Calculations on ordered W0.5Mo0.5 (Cmme, No. 67) with GGA-PBEsol yield a N(E) within ~0.2 eV of E_F of 0.550 states/eV per atom and a ⟨v_F⟩ of 7.364 10⁵ m/s. Calculations on a (100) slab of ordered Ge0.5Si0.5O2 (Cmmm, No. 65) (9.2 Å film) with rSCAN yield a calculated lowest direct bandgap of 2.929 eV. Calculations on O1 S3 Yb4 (Pm-3m, No. 221) with GGA-PBE (remark: doubtful) yield an average volume per atom of 20.0 A^3/atom. Calculations on Co1 Mn1 (Pm-3m, No. 221) with GGA-PBEsol yield a length of lattice vector a of 2.809 Å, a density of 8.531 g cm⁻³, a mean NN distance of 2.433 Å and a closest atom–atom distance of 2.433 Å. With r²SCAN, we obtain for Na6 O1 S5 (P31m, No. 157) an E_form of -1.06 eV atom⁻¹. Calculations on a sheet of NbSnPtSe4S2 with GGA-PBEsol (remark: doubtful) yield a N(E) within ~0.4 eV of E_F of 0.385 states/eV per atom. With PET-OMat-S (machine-learned potential), we obtain for a V_Sb[0] center (next to 1 Al and 3 In) in ordered In0.5Al0.5Sb (P3m1, No. 156) (36-atom cell, from the pure elements) a formation energy of 2.04 eV. Calculations on a 2D sheet of In1 Sb1 Te3 (R3m, No. 160) (2 layers) with PBE+D4 (remark: doubtful) yield a N(E) within ~0.2 eV of E_F of 0.120 states/eV per atom. With PET-OMat-S (machine-learned potential), we obtain for Bi substituting for S in 3R-Ta2CS2 (R-3m) (1 in 14) (remark: doubtful: it includes the strain energy of another functional's geometry) a ΔE_sub of 2.00 eV. With PBE+D3(BJ), we obtain for CdSnO3 (R32) a calculated max. energy gap near E_F of 0.439 eV and a calculated energy gap between occupied and unoccupied states of 0.439 eV. When CdSnO3 (Pnma) is measured, the band gap is 3.0 eV (powder). Calculations on Hf1 S5 Se1 Sn2 (Cm, No. 8) with vdW-DF-cx yield a CBM effective mass of 0.67 mₑ. With GGA-PBEsol, we obtain for Bi2 Ni3 Sn2 (C2/m, No. 12) an average volume per atom of 18.9 A^3/atom. Calculations on a (11-20) slab of ordered InP0.6Sb0.4 (R3m, No. 160) (6.5 Å film) with r2SCAN+D4 yield an ionisation energy of 5.14 eV. Calculations on a neutral O interstitial in InGa2P3 (I-4m2) (30-atom cell) with r²SCAN yield a calculated max. energy gap near E_F of 1.508 eV and a calculated energy gap between occupied and unoccupied states of 1.508 eV. Calculations on Cd1 S1 Se2 Zn2 (P1, No. 1) with Stillinger-Weber (force field) yield a polycrystalline shear wave velocity of 2.550 km/s and a θ_D from the mean sound velocity of 296.4 K. Calculations on Al5 Cu3 Ru2 (C2/m, No. 12) with MACE-MPA-0 (machine-learned potential) yield a softest optical mode frequency at q = 0 (negative if unstable) of 63.16 cm^-1. With GGA-PBE, we obtain for a V_P[0] center (next to 4 Co and 3 Ni) in Co3 Ni3 P4 (Pmm2, No. 25) (30-atom cell) an average outward breathing displacement of the defect's nearest neighbours of 0.077 Å and a largest host-atom relaxation distance of 0.242 Å. With r2SCAN+rVV10, we obtain for the (11-20) surface of SnGeSi (P3m1) (4.2 Å film, hydrogen-capped) a conduction band minimum below the vacuum level of 2.93 eV. With LDA, we obtain for a 2D sheet of Cu1 O2 Sn1 (P4mm, No. 99) (3 layers) a cleavage energy E_cl of 0.30 J m-2. With GGA-PBE, we obtain for As2 Sn1 Te2 Ti1 (Imm2, No. 44) a N(E) within ~0.2 eV of E_F of 0.596 states/eV per atom. Calculations on SnCN2H5I3 (Amm2, No. 38) with PBEsol+D3 yield an average volume per atom of 19.6 A^3/atom. Experiment gives SnCN2H5I3 (Amm2) a volume of 21.13 Å³/atom (340 K, diffraction). With r2SCAN+rVV10, we obtain for a 2D sheet of S1 Se1 W1 (P-3m1, No. 164) (2 layers) (remark: doubtful) an ionisation energy of 4.54 eV. With PW91, we obtain for the (11-20) surface of MgTiNi2Bi2 (R3m) (4.3 Å film) an ionisation energy of 4.15 eV. Calculations on a Bi_Mg center in Al1 Ga1 Mg1 O4 (Imma, No. 74) (1 in 4) with GGA-PBE yield a length of lattice vector a of 5.872 Å, a cell parameter along the b axis of 6.060 Å, a lattice parameter c of 8.610 Å, an average distance from the dopant site to its 4 nearest neighbors of 2.236 Å and a lattice volume change on a per-atom basis of 6.632 %. Calculations on a V_P[0] center (site 1 of 3) in ordered In0.5Ga0.5P0.5As0.5 (P1, No. 1) (24-atom cell) with GGA-PBE yield an average outward breathing displacement of the defect's nearest neighbours of -0.151 Å and a largest host-atom relaxation distance of 0.420 Å. With r²SCAN, we obtain for a (001) slab of Ir1 Nb1 Si1 (Pnma, No. 62) (10.9 Å film) a mean NN distance of 2.478 Å, a film thickness measured between the outermost atomic centers of 9.424 Å and a closest atom–atom distance of 2.358 Å. Calculations on a neutral Y vacancy in M'-YTaO4 (P2/c) (24-atom cell) with r2SCAN+rVV10 yield a net spin magnetisation per cell of 3 μ_B and a max. atomic spin moment m_s of 0.540 μ_B. With GGA-PBE, we obtain for a (010)-oriented film of Ta1 W1 (about 9 Å thick ({110} on the underlying cubic axes), with Ti for the outermost Ta) a N(E) within ~0.2 eV of E_F of 1.352 states/eV per atom. Calculations on the (110) surface of Heusler LuCu2In (Fm-3m) (7.0 Å film) with GGA-PBE yield a mean NN distance of 2.796 Å, a film thickness measured between the outermost atomic centers of 4.736 Å and a closest atom–atom distance of 2.788 Å. With GGA-PBE, we obtain for a (001) slab of In2 N3 Y1 (Immm, No. 71) (19.9 Å film) a WF of 4.84 eV. With PBE0, we obtain for Bi substituting for Ge (4-fold site) in Ge5SiN8 (R-3m) (1 in 10) (remark: doubtful: the moment doesn't fit the electron count, so bands are partly filled on this k-mesh) a calculated max. energy gap near E_F of 0.756 eV, a calculated energy gap between occupied and unoccupied states of 0.000 eV, a net spin magnetisation per cell of 0.556 μ_B and a max. atomic spin moment m_s of 0.100 μ_B. Calculations on 4H-SiC (P63mc, No. 186) with GGA-PBE yield a calculated max. energy gap near E_F of 2.230 eV and a calculated energy gap between occupied and unoccupied states of 2.230 eV. Experiment gives it a band gap of 3.26 eV (4H, indirect).